Calculated properties

crystal  space group  case  method  remark  result  experiment
SnPSe3  P21/c  -  HSEsol  -  computed bandgap 1.89 eV  band gap = 1.73 eV (single crystal)
hexagonal-diamond Ge  P63/mmc  -1.6% biaxial strain in the (10-10) plane  Tersoff (force field)  -  average volume per atom 22.1 Å³/atom  unstrained Ge (Fd-3m): volume = 22.63 Å³/atom (diffraction)
Mg2SnSiN4  I-4  +1.6% uniaxial strain along [001]  DFT (PBE)  -  average volume per atom 12.5 Å³/atom  -
hcp Cd  -  under biaxial strain of -4.5% in the (10-10) plane  DFT (PBEsol)  doubtful  average Fermi velocity 13.06 10⁵ m/s; ΔE vs. the undeformed cell 25.14 meV/atom  -
SnWO5  Pm  +3.6% uniaxial strain along [001]  DFT (PBEsol)  -  computed smallest valence-to-conduction band gap at the same k-point 0.742 eV  -
Fe2CaGeO6  C2  -  PBE+U  -  net magnetic moment μ 0.00 μB per atom  -
Ga2NP  P3m1  -  SCAN  -  density of states within about 0.2 eV of the Fermi energy 0.071 states/eV per atom  -
ordered Ge0.25Si0.75  Pmn21  (001) biaxial strain, ε∥ = +1.5%, ε⊥ = 0  DFT-LDA  -  computed smallest valence-to-conduction band gap at the same k-point 0.480 eV  -
Nb5HfN6  P-6m2  uniaxial strain ∥ [11-20]: +2.4%  DFT (PBEsol)  -  density of states within about 0.4 eV of the Fermi energy 0.255 states/eV per atom; ΔE vs. the undeformed cell 9.090 meV/atom; tension-positive uniaxial stress 11.79 GPa  -
CsLiWO4  F-43m  -  PBE+U  -  minimum optical phonon frequency ω_min at the Γ point (imaginary modes negative) -70.55 cm⁻¹  -
ordered SnS0.5Se1.5  -  atomically thin sheet  SevenNet-0 (machine-learned potential)  -  formation energy -0.38 eV/atom  -
ordered Mg0.5Cd0.5Se  P3m1  under biaxial strain of +1.5% in the (11-20) plane  DFT (PBE)  -  strain along the (11-20) plane normal -1.453 %  -
LuYOsMg  F-43m  -  revPBE  -  density of states within about 0.2 eV of the Fermi energy 0.601 states/eV per atom; average Fermi velocity 4.547 10⁵ m/s  -
Bi2Hg3  P-3m1  -  RPBE  doubtful  density of states within about 0.2 eV of the Fermi energy 0.497 states/eV per atom  -
Mg3PAs  Cmme  -  r2SCAN meta-GGA  -  formation energy -0.62 eV/atom  -
Ga2InAs3  I-4m2  under biaxial strain of +1.2% in the (001) plane  DFT (PBEsol)  -  ΔE vs. the undeformed cell 2.093 meV/atom; mean in-plane normal stress in the tension-positive convention 1.135 GPa  -
CoNi2Cu2  R3m  -  EAM (force field)  -  minimum optical phonon frequency ω_min at the Γ point (imaginary modes negative) 77.49 cm⁻¹  -
PdCo5  P-6m2  -  LAK  doubtful: it includes the strain energy of another functional's geometry  formation energy 0.06 eV/atom  -
Mo2TiWTe8  Pmm2  uniaxial strain ∥ [100]: +1.5%  rev-vdW-DF2  -  unit-cell parameter a 3.622 angstrom; unit-cell edge length b 13.73 angstrom; c-axis length 6.198 angstrom; ρ 7.777 g/cm³; ⟨dNN⟩ 2.741 angstrom; shortest bond length from Ti to its first coordination sphere 2.751 angstrom  -
cubic CdF2  -  at the lattice parameters of CaF2  HSE06@PBE  -  computed smallest valence-to-conduction band gap at the same k-point 5.582 eV  unstrained CdF2 (Fm-3m): smallest direct gap = 8.4 eV
ordered Ge0.75Si0.25  P3m1  -  DFT (PBE)  without LO-TO splitting  ω_max(Γ) 382 cm⁻¹  -
rock-salt GaTe  Fm-3m  -  MACE-MPA-0 (machine-learned potential)  doubtful: it includes the strain energy of another functional's geometry  formation energy -0.25 eV/atom  GaTe (C2/m): formation enthalpy = -78.8 kJ/mol (298 K, calorimetry)
bct Sn  I4/mmm  -  SevenNet-0 (machine-learned potential)  -  elastic constant C11 46.29 GPa; elastic constant C12 50.71 GPa; elastic constant C13 45.82 GPa; elastic constant C33 55.44 GPa; elastic constant C44 2.87 GPa  -
ZnNaCO3F  P-6m2  -  DFT-LDA  -  average electron effective mass 0.43 m₀  -